Calculated properties

ZnTl2Se2 [P-4m2]; r2SCAN+rVV10; volume 26.6 Å³/atom
InHgMg2 [I4/mmm]; r²SCAN; volume 21.6 Å³/atom
beta-BiI [C2/m]; r2SCAN+rVV10; volume 40.7 Å³/atom [observed: volume = 39.78 Å³/atom (diffraction)]
Ti2BiNaO6 [Amm2]; r²SCAN; volume 11.9 Å³/atom
Ga2CaP2 [P63/mmc]; r²SCAN; volume 20.9 Å³/atom
ScSr2SbO6 [Fm-3m]; r2SCAN+rVV10; volume 13.0 Å³/atom
AlI3 [P21/c]; r2SCAN+rVV10; volume 41.0 Å³/atom [observed: volume = 41.17 Å³/atom (diffraction)]
NiSiTe [F-43m]; GGA-PBEsol; volume 18.0 Å³/atom
CaRaGe [P4/nmm]; r2SCAN+rVV10; volume 35.1 Å³/atom
TaBiOF6 [Cmme]; r²SCAN; volume 15.4 Å³/atom
Zr2MoPd [P4/mmm]; r²SCAN; volume 18.6 Å³/atom
ZnSeO4 [I-4]; r²SCAN; volume 16.7 Å³/atom
TlKI2 [P4/mmm]; r2SCAN+rVV10; volume 37.3 Å³/atom
KB6 [Pm-3m]; r²SCAN; volume 10.7 Å³/atom
Ni2Ac2I [P-6m2]; r2SCAN+rVV10; volume 28.0 Å³/atom
β-CsSiH3; r2SCAN+rVV10; volume 20.4 Å³/atom